compound; case; method; calculated bandgap energy [eV]; expt.
hcp rhodium metal; under 8 GPa pressure; MN15-L; 0.00; Rh (Fm-3m) at ambient pressure: band gap 0 eV (a metal, no gap)